Computed values

With rSCAN, we obtain for IrPb2 (Fm-3m) an optical reflectance for 589 nm light of 68.20 %, a n(589 nm) of 2.915, an extinction coefficient at 589 nm of 4.619, a n(193 nm) of 1.348 and an extinction coefficient at 193 nm of 2.193. With r2SCAN meta-GGA, we obtain for TaFe2Pt (P4/mmm, no. 123) a density of states N(E) averaged over approximately EF ± 0.4 eV of 0.520 states/eV per atom, a spin polarization P close to the Fermi level of -75.70 % and a maximum site-projected spin moment of 2.009 Bohr magnetons. With r2SCAN meta-GGA, we obtain for NiPdB (P4/nbm, no. 125) (2/2 superlattice) a cell volume per atom of 10.2 Å3/atom. With HSE06 hybrid DFT, we obtain for RbCs2Cu3P2 (R-3m, no. 166) (remark: doubtful) an electron effective mass of 0.55 m_0. With LAK, we obtain for MnPdAl2 (P4/mmm, no. 123) a density of states N(E) averaged over approximately EF ± 0.4 eV of 0.370 states/eV per atom, a spin polarization P close to the Fermi level of -8.21 % and a maximum site-projected spin moment of 3.452 Bohr magnetons. With optPBE-vdW, we obtain for Ni6MnBi (Fm-3m, no. 225) (1/1 superlattice) a density of states N(E) averaged over approximately EF ± 0.4 eV of 0.909 states/eV per atom, a spin polarization P close to the Fermi level of 5.33 % and a maximum site-projected spin moment of 3.410 Bohr magnetons. Calculations on AgCuCdSnSe2S2 (C2, no. 5) (1/1 superlattice) with DFT (PBEsol) yield an optical reflectance for 589 nm light of 22.58 %, a n(589 nm) of 2.580, an extinction coefficient at 589 nm of 0.716, a n(193 nm) of 1.896 and an extinction coefficient at 193 nm of 1.928. With CAM-B3LYP, we obtain for K6OS2 (P-3m1, no. 164) an optical absorption threshold at 10 per micron of 6.628 eV, an optical reflectance for 589 nm light of 6.021 %, a n(589 nm) of 1.650, an extinction coefficient at 589 nm of 0.000, a n(193 nm) of 2.005 and an extinction coefficient at 193 nm of 0.096. Calculations on UPt4Sn (F-43m, no. 216) with r2SCAN meta-GGA yield a magnetization M of 0.39 Bohr magnetons per atom. With MACE-MPA-0 (machine-learned potential), we obtain for Hf6MnInBi (P-6, no. 174) a cell volume per atom of 21.3 Å3/atom. Calculations on La2Pd2Cu (Cmmm, no. 65) with r2SCAN meta-GGA yield a density of states N(E) averaged over approximately EF ± 0.4 eV of 0.669 states/eV per atom. Calculations on LaAg2Pb2 (I4/mmm, no. 139) with HSE06 hybrid DFT yield a calculated bandgap of 0.00 eV. Calculations on tin diselenide (I-42d, no. 122) with MACE-MPA-0+D3(BJ) (machine-learned potential) (remark: doubtful: it relaxed to a cell whose proportions differ from the given one's by over 8%) yield a cell volume per atom of 29.4 Å3/atom. Experiment gives SnSe2 (P-3m1) a volume of 25.64 Å³/atom (diffraction). Calculations on WMoAs2Br2 (P3m1) with rev-vdW-DF2 yield a formation energy per atom of -0.19 eV per atom. With DFT (PBEsol), we obtain for HfPd3 (Pm-3m, no. 221) a formation energy per atom of -0.89 eV per atom. Experimentally, HfPd3 (P63/mmc) has a formation enthalpy of -354 kJ/mol. Calculations on AuSF (C2/m) with rVV10 yield a density of states N(E) averaged over approximately EF ± 0.4 eV of 0.575 states/eV per atom. Calculations on a 2D form of chromium sulfide chloride (parallel-stacked bilayer, Cl on top of Cr) with HISS (remark: doubtful) yield an ionization potential (IP) of 8.50 eV. Calculations on KNaCu2TeSe (P3m1) (1 + 1 superlattice) with DFT (PBEsol) yield a ρ_calc of 4.630 g/cm³, an average nearest-neighbor distance of 2.723 Å, an a-axis length of 4.258 Å, a cell length c of 9.040 Å, an average bond length from Te to its 3 closest atoms of 2.460 Å and an average bond length from Se to its 3 closest atoms of 2.459 Å. With DFT (PBEsol), we obtain for Sr2La2CoRh (Amm2, no. 38) (1/1 superlattice) a cell volume per atom of 30.4 Å3/atom. With PET-OMat-S (machine-learned potential), we obtain for InSn (P4/mmm, no. 123) (1/1 superlattice) a GH of 12.77 GPa, a Young's modulus (Voigt–Reuss–Hill average) of 34.79 GPa, a polycrystalline Poisson's ratio ν (Hill average) of 0.362, a longitudinal sound velocity vl (polycrystalline) of 2.909 km s⁻¹, a transverse elastic wave velocity in the polycrystal of 1.353 km s⁻¹ and a θD^el of 149.8 K. Calculations on CsKCAs2 (Cm) (1 + 1 superlattice) with HSE06 hybrid DFT yield an average distance between each K atom and its closest neighbour of 3.057 Å and an average distance between each Cs atom and its closest neighbour of 3.349 Å. With SevenNet-0 (machine-learned potential), we obtain for Co4NiPt (P21/m, no. 11) (4/4 superlattice) a GH of 60.26 GPa, a Young's modulus (Voigt–Reuss–Hill average) of 164.7 GPa, a polycrystalline Poisson's ratio ν (Hill average) of 0.366, a longitudinal sound velocity vl (polycrystalline) of 4.979 km s⁻¹, a transverse elastic wave velocity in the polycrystal of 2.286 km s⁻¹ and a θD^el of 337.4 K. With DFT (PBEsol), we obtain for Cu3In (Pm-3m, no. 221) a calculated bandgap of 0.00 eV. With HSE06 hybrid DFT, we obtain for UCuSn (P63/mmc, no. 194) (remark: doubtful: it includes the strain energy of another functional's geometry) a formation energy per atom of -0.28 eV per atom. With HSE06 hybrid DFT, we obtain for β-cristobalite-type germania (I-42d, no. 122) (remark: doubtful: two programs disagree under PBEsol) an average nearest-neighbor distance of 1.737 Å, an a-axis length of 5.119 Å and an average bond length from Ge to its 4 closest atoms of 1.737 Å. With PET-OMat-S (machine-learned potential), we obtain for NaCdInS3 (Cm, no. 8) a GH of 12.49 GPa, a Young's modulus (Voigt–Reuss–Hill average) of 33.78 GPa, a max. Γ phonon freq. (computed cell) of 323.3 cm-1, a polycrystalline Poisson's ratio ν (Hill average) of 0.353, a longitudinal sound velocity vl (polycrystalline) of 3.947 km s⁻¹ and a transverse elastic wave velocity in the polycrystal of 1.883 km s⁻¹. Calculations on YSiGe (P6/mmm, no. 191) (2/2 superlattice) with r2SCAN meta-GGA yield a cell volume per atom of 20.4 Å3/atom. Calculations on 1T-niobium disulfide with GFN1-xTB (tight binding) (remark: doubtful: it relaxed to a cell whose proportions differ from the given one's by over 8%) yield a cell volume per atom of 15.3 Å3/atom. Calculations on Mn2CoIn (F-43m, no. 216) with r2SCAN meta-GGA (remark: not the ground state) yield a calculated bandgap of 0.00 eV. Calculations on CdHgO2 (Pmma) (1 + 1 superlattice) with r2SCAN+D3(BJ) yield a density of states N(E) averaged over approximately EF ± 0.4 eV of 0.149 states/eV per atom. Calculations on ZrNbMo2Si2 (Pmn21) with PET-MAD-S 1.6 (machine-learned potential) yield a cell volume per atom of 16.2 Å3/atom. Calculations on ScNiGa (Imma, no. 74) with DFT (PBEsol) yield a bulk modulus B0 of 129 GPa.